Calculated properties

face-centered cubic elemental silver / PBEsol / mean atomic volume: 16.6 A^3/atom; vs experiment: volume 16.87 Å³/atom (diffraction)
BSb (P63mc) / PBE / formation enthalpy: 0.38 eV per atom
tetragonal Cd3Al (P4/mmm), on the lattice of Ga3Al / PBE (remark: doubtful; without LO-TO splitting) / ω_max(Γ): 261 cm⁻¹
orthorhombic KScHf2O6 (Amm2) / r2SCAN / computed smallest valence-to-conduction band gap at the same k-point: 4.131 eV
rhombohedral TiSiC2 (R3m) / r²SCAN+D3(BJ)-ATM / electron band mass: 0.71 m_0
tetragonal KNiPS4 (P42/mnm), +3% biaxial strain in the (001) plane, other dimensions held / r2SCAN / E_strain: 9.676 meV per atom / mean in-plane stress σ∥ (positive = tensile): 1.989 GPa
orthorhombic TaNbCN (Pmm2) / PW91 / N(E) within ~0.4 eV of EF: 0.501 states/eV per atom
tetragonal ordered Sc0.5In0.5N (P4/mmm), -0.5% uniaxial strain along [001] / PET-MAD-S 1.6 (machine-learned potential) (remark: without LO-TO splitting) / ω_max(Γ): 528 cm⁻¹
Ge3Si3N8 (Pm), +1.5% biaxial strain in the (001) plane / SCAN / hole effective mass (harmonic mean over directions): 1.180 m_0
InGa2As3 (Imm2), +0.5% biaxial strain in the (010) plane / PBEsol / E_strain: 0.501 meV per atom / mean in-plane stress σ∥ (positive = tensile): 0.641 GPa
WMoS4, sheet, +0.75% biaxial strain in its plane / GLLB-SC (remark: doubtful) / hole effective mass (harmonic mean over directions): 0.466 m_0
CdHgZnTe3 (Imm2), +1.5% biaxial strain in the (001) plane / r2SCAN / electron band mass: 0.05 m_0
cubic Ta2MoHg (Fm-3m), at 12 GPa / PET-OMat-S (machine-learned potential) / lowest optical-branch frequency at the BZ center (negative for an imaginary mode): 120.0 cm⁻¹
rhombohedral YAlN2 (R-3m) / WC / computed smallest valence-to-conduction band gap at the same k-point: 2.067 eV
trigonal MgPb3Zn2Te6 (P3m1), on the lattice of MgCd3Zn2Te6 / PBEsol (remark: doubtful) / N(E) within ~0.4 eV of EF: 0.094 states/eV per atom
rhombohedral lanthanum gallate / SevenNet-l3i5 (machine-learned potential) / mean atomic volume: 12.2 A^3/atom; vs experiment: volume 11.91 Å³/atom (diffraction)
tetragonal CuInAg (I4mm), on the lattice of CuInSn / rev-vdW-DF2 / N(E) within ~0.2 eV of EF: 0.344 states/eV per atom
trigonal ordered SnS0.5Se1.5 (P-3m1), P-3m1 order with 25% unlike pairs / PBE+D3(BJ) / formation enthalpy: -0.41 eV per atom
SnMgO2, two-dimensional (2D) nanosheet / PBE (remark: doubtful) / VBM depth below vacuum: 3.78 eV
orthorhombic EuPtIn (Pnma) / PBE+U / maximum site-projected spin moment: 6.730 μ_B
orthorhombic PtPd2Ni (Pmm2) / PBEsol / net spin moment: 0.42 μB per atom
Ti4HfCN4 (R3m), -1% uniaxial strain along [11-20] / PBE / computed band gap: 0.00 eV
anti-CdI2-type dititanium oxide (P-3m1), at 4 GPa / LAK / mean atomic volume: 12.3 A^3/atom
ReO3-type tungsten(VI) oxide, -2% biaxial strain in the (110) plane / PET-OMAD-S (machine-learned potential) / mean atomic volume: 13.4 A^3/atom; vs experiment: unstrained WO3 (P21/c): volume 13.24 Å³/atom (diffraction)